Computed values

tetragonal Hf<sub>3</sub>TaC<sub>4</sub> in P4/mmm, tetragonal by SCAN → average volume per atom 11.9 Å3/atom
TaIrNiAl in R3m by DFT (PBEsol) → average volume per atom 14.2 Å3/atom
rhombohedral Mg<sub>2</sub>TiNbO<sub>6</sub> in R3, rhombohedral by MACE-MPA-0 (machine-learned potential) → average volume per atom 11.0 Å3/atom
P in P2/m by r2SCAN+D4 → average volume per atom 20.1 Å3/atom; vs experimental value: P (Cmce): volume 19.03 Å³/atom (293 K, diffraction)